Crystal	Symmetry	Method	Remark	Average volume per atom [A^3/atom]	measured
NbCdI4	C2/m	rVV10	doubtful: the cells may be in different spin or electronic states, so their differences needn't come from the stated change	34.7	-
hexagonal SrO (strontium oxide)	P6$_3$/mmc	rigid-ion Morse (force field)	-	17.2	SrO (Fm-3m): volume 14.99 Å³/atom (diffraction)
trigonal Ga$_6$P$_3$As$_2$Sb	P3m1	GGA-PBEsol	-	22.3	-
monoclinic In$_2$SnI$_4$	C2/m	GGA-PBEsol	-	42.7	-